DFT results

## tetragonal SrC2 (I4/mmm)
PET-OMAD-S (machine-learned potential) results
average volume per atom: 18 Å^3/atom
lab value: volume = 19.09 Å³/atom (diffraction)

## NaFe2F6 (P42/mnm)
PBE+U results
average volume per atom: 13 Å^3/atom

## wurtzite lithium fluoride (P63mc), -2% (11-20) biaxial strain
DFT (PBEsol) results
remark: without LO-TO splitting
ω_max(Γ): 527 cm-1
lab value: unstrained LiF (Fm-3m): highest zone-centre phonon = 305.2 cm⁻¹

## double hexagonal close-packed elemental iron
PET-OMat-S (machine-learned potential) results
average volume per atom: 10 Å^3/atom
lab value: Fe (Im-3m): volume = 11.64 Å³/atom (10 K, diffraction)

## HfSi4C5 (P3m1)
PET-OMat-S (machine-learned potential) results
elastic tensor component C11: 331.4 GPa
elastic tensor component C12: 138.2 GPa
elastic tensor component C13: 71.42 GPa
elastic tensor component C33: 439.1 GPa
elastic tensor component C44: -689.3 GPa

## GaInO3 (R32)
DFT (PBEsol) results
mass density: 6.885 g/cc
avg. NN distance rNN: 2.031 angstrom
unit-cell parameter a: 5.284 angstrom
c lattice constant: 13.92 angstrom
mean distance d_avg of the 6 nearest atoms from the In site: 2.183 angstrom

## zirconium trisulphide (ZrS3) (P21/m), -2% (001) biaxial strain
DFT (LDA) results
computed lowest direct bandgap: 0.825 eV
lab value: unstrained ZrS3 (ZrSe3 type, P21/m): smallest direct gap = 2.57 eV (single crystal, E perpendicular to b, optical absorption)

## HfSn2SSe5, sheet
DFT (PBEsol) results
computed electronic band gap: 0.3 eV